Simulation summary

Task: estimate the HSE06@PBE result for a sheet of In3Se2S (Cm) (2 layers).
Answer: electron affinity 4.39 eV

Q: What does PBE give for Sn2ZrCu2Ca (11-20) (R3m, #160) (4.5-Å-thick slab)?
A: The electron affinity is 3.40 eV.

Task: estimate the HSE06@PBE result for H-lanthanum borate (010) (5.1-Å-thick slab).
Answer: electron affinity 1.85 eV

Q: What does PBEsol give for a (0001) film of Gd2O3 (about 12 Å thick, with S for the outermost O)?
A: The electron affinity is 5.60 eV.

Q: What does PBEsol give for SnGe2SeTe2 (11-20) (P3m1, #156) (6.3-Å-thick slab)?
A: The electron affinity is 4.27 eV.

Task: estimate the RPBE result for the (110) face of lead chloride (PbCl2) (Fm-3m, #225) (12.2-Å-thick slab).
Answer: electron affinity 2.98 eV

Task: estimate the r2SCAN result for a (100)-oriented film of SnGeSiN4 (about 14 Å thick, orientation given in the ordered crystal's axes, with lead in place of the outermost tin).
Answer: electron affinity 5.36 eV

Task: estimate the PBE result for Al2GaP2As (010) (Imm2, #44) (11.7-Å-thick slab).
Answer: electron affinity 4.30 eV

Task: estimate the PBEsol result for Ge3SSeTe (11-20) (P3m1, #156) (4.0-Å-thick slab).
Answer: electron affinity 3.96 eV

Q: What does PBEsol give for ordered ZnSe0.5Te0.5 (11-20) (P3m1, #156) (8.3-Å-thick slab)?
A: The electron affinity is 3.58 eV.

Task: estimate the PBE result for the (11-20) surface of Sn3Ge2Si (P3m1) (8.6 Å film, hydrogen-capped).
Answer: electron affinity 3.94 eV

Task: estimate the r2SCAN result for P substituting for S in a sheet of InS (25% P) (remark: doubtful).
Answer: electron affinity 5.97 eV

Task: estimate the PBEsol result for ordered MgS0.5Se0.5 (11-20) (R-3m, #166) (3.8-Å-thick slab).
Answer: electron affinity 3.47 eV

Task: estimate the TPSS result for a sheet of 3R-MoSe2 (R3m) (3 layers) (remark: doubtful).
Answer: electron affinity 4.12 eV

Q: What does PBEsol give for AlGaInAs3 (010) (Imm2, #44) (8.2-Å-thick slab)?
A: The electron affinity is 4.10 eV.

Q: What does PW91 give for baddeleyite-type TaNO (010) (10.1-Å-thick slab)?
A: The electron affinity is 2.63 eV.

Task: estimate the PBE0@PBE result for ordered NaBiS1.5Te0.5 (010) (Cm, #8) (6.3-Å-thick slab).
Answer: electron affinity 3.64 eV

Q: What does rev-vdW-DF2 give for a sheet of 2H-WS2 (P63/mmc) (4 layers)?
A: The electron affinity is 4.26 eV.
When WS2 (R3m) is measured, the electron affinity is 3.62 eV (film, 1 layer, inverse photoemission with UPS).

Q: What does HSE06@PBE give for rhombohedral AlBiO3 (11-20) (8.0-Å-thick slab)?
A: The electron affinity is 3.32 eV.

Q: What does HSE06@PBE give for wurtzite zinc sulfide (11-20) (7.6-Å-thick slab)?
A: The electron affinity is 3.10 eV.
Measurements on ZnS (zincblende, F-43m) find an electron affinity of 3.9 eV.

Q: What does vdW-DF-cx give for a 2D sheet of WSSe (P-3m1, #164) (2-layer-thick film)?
A: The electron affinity is 3.56 eV.

Q: What does LDA give for the (111) face of platinum disulfide (PtS2) (Pa-3, #205) (10.1-Å-thick slab)?
A: The electron affinity is 6.08 eV.

Q: What does PBEsol give for the (10-10) surface of layered hexagonal AlN (P63/mmc) (11.4 Å film)?
A: The electron affinity is 2.84 eV.
Experimentally, AlN (phase not stated) has an electron affinity of 1.9 eV (clean surface, approximate).

Q: What does LAK give for the (110) surface of NbNO (I41md) (8.4 Å film)?
A: The electron affinity is 4.40 eV.